Computed values

* trigonal KSrTaO4 (P3m1, #156): HSE06 calculated E_g (direct) 5.34 eV, theoretical density 4.75 g/cm^3
* rhombohedral RbSr3Sn3Cl13 (R3, #146): the Bethe-Salpeter equation (on r2SCAN's bands) E_b^BSE (lowest singlet exciton) 0.939 eV, energy of the first bright exciton relative to the lowest singlet exciton 0.000 meV, offset above S_1 of the lowest singlet exciton that is not optically dark 0.000 meV, total oscillator strength per unit volume of the lowest-energy bright exciton 0.48 per nm³, lowest bright exciton oscillator strength for optimally polarised light 1.5 per nm³, ΔE_ST 755.3 meV
* hexagonal NiWN2 (P6_3/mmc, #194): r2SCAN highest magnetic moment on any atom 1.51 μB, net magnetization 0.00 T, abs(P(E_F)) 0.0 %, E(lowest non-FM order) − E(FM) -32 meV per magnetic atom
* triclinic NaLu5Ti2O12 (P-1, #2): r2SCANh calculated E_g (direct) 4.60 eV, theoretical density 8.40 g/cm^3
* rhombohedral CdCoF6 (R-3, #148): r2SCAN+U enthalpy of formation -2.04 eV/atom
* GdCu2I5 (C2): r2SCAN highest magnetic moment on any atom 7.00 μB, net magnetization 0.29 T, E(lowest non-FM order) − E(FM) 0.0 meV per magnetic atom
* orthorhombic LaMnSi2 (Cmcm, #63): PBEsol volume per atom 17.9 Å³/atom [experimental value: volume = 18.86 Å³/atom (293 K, diffraction)]
* LiCrV2O4 (Cmmm): r2SCAN+U magnetic moment per atom 0.00 μB per atom
* PbFCl-type barium hydride bromide: PBE calculated E_g 3.21 eV
* monoclinic Sc4Sn3S12 (P2/m, #10): r2SCAN theoretical density 3.53 g/cm^3, energy above the convex hull of competing phases 46 meV atom⁻¹, cohesive energy 4.57 eV/atom
* K3TaTe5 (P-62m): a learned potential, on a structure that the potential relaxed and DFT didn't MLIP-relaxed volume (no DFT relaxation) 32.83 Å³/atom, formation energy from a machine-learning potential on its own relaxed structure without DFT relaxation -0.801 eV/atom, energy relative to competing phases from a machine-learning potential, on a geometry optimized with the potential but not with DFT 20 meV atom⁻¹
* monoclinic Cs2BeCl4 (P2_1/m, #11): HSE06 calculated E_g (direct) 6.64 eV
* triclinic Fe3Cr5S12 (P-1, #2): r2SCAN highest magnetic moment on any atom 3.66 μB, net magnetization 0.32 T, abs(P(E_F)) 33 %, E(lowest non-FM order) − E(FM) -145 meV per magnetic atom
* rhombohedral KC9 (R-3m, #166): PET-MAD, harmonic (on a structure that the potential relaxed and DFT didn't) MLIP-predicted lowest ω_opt(Γ) (< 0 if imaginary) 76 cm^-1, highest Γ-point phonon frequency without LO-TO splitting (machine-learning potential) 1228 cm^-1, MLIP-predicted frequency of the softest cell-doubling mode (negative for an unstable mode) 39 cm^-1, largest imaginary phonon frequency from a machine-learning potential (given as negative, 0 if none) 0 cm^-1, maximum phonon frequency (machine-learning potential) 1230 cm^-1, ⟨ω_ph⟩ (ML potential) 693 cm^-1
* orthorhombic FeBrF (Cmmm, #65): r2SCAN+rVV10 magnetic moment per atom 0.00 μB per atom
* rhombohedral Mg2AlCr3O8 (R-3m, #166): HSE06 calculated E_g (direct) 4.95 eV, theoretical density 4.23 g/cm^3
* monoclinic BaYFe4O7 (C2, #5): r2SCAN+U volume per atom 13.8 Å³/atom
* tetragonal Ta4NiBe (I422, #97): r2SCAN volume per atom 15.1 Å³/atom
* rhombohedral Li6MgHfO6 (R3, #146): r2SCAN volume per atom 9.4 Å³/atom
* orthorhombic ErZnF5 (Immm, #71): r2SCAN enthalpy of formation -3.66 eV/atom
* La4ZnAl3 (Amm2): r2SCAN enthalpy of formation -0.36 eV/atom
* monoclinic LuAuTe2 (C2/m, #12): HSE06 calculated E_g (direct) 1.95 eV
* tetragonal La2HfO4Te (P4/mmm, #123): PBE magnetic moment per atom 0.00 μB per atom
* monoclinic KCo2O4 (P2_1/m, #11): r2SCAN+rVV10 theoretical density 4.38 g/cm^3, energy above the convex hull of competing phases -26 meV atom⁻¹, cohesive energy 4.70 eV/atom
* monoclinic MoP3S2 (P2/m, #10): r2SCAN+rVV10 G 27 GPa, modulus of elasticity in tension 67 GPa
* orthorhombic Na2H(OH) (Pma2, #28): PBE magnetic moment per atom 0.00 μB per atom
* TmFe2Si2 (I4/mmm): PBE (remark: 4f moments left out) magnetic moment per atom 0.00 μB per atom
* half-Heusler UNiSn: r2SCAN theoretical density 10.50 g/cm^3, cohesive energy 4.83 eV/atom, N(E_F) 0.17 per eV per atom
* MnF (R-3m): HSE06 magnetic moment per atom 0.00 μB per atom
* monoclinic strontium azide (Sr(N3)2) (C2/c, #15): r2SCAN theoretical density 2.71 g/cm^3, cohesive energy 4.55 eV/atom [experimental value: Sr(N3)2 (Fddd): density = 2.73 g/cm³]
* orthorhombic Ca4MgSb4 (Cmce, #64): r2SCAN+rVV10 enthalpy of formation -1.02 eV/atom
* rock-salt lithium bromide (Fm-3m, #225), non-spin-polarized: r2SCAN+rVV10 calculated E_g (direct) 5.92 eV [experimental value: LiBr (NaCl structure, Fm-3m): band gap = 7.95 eV]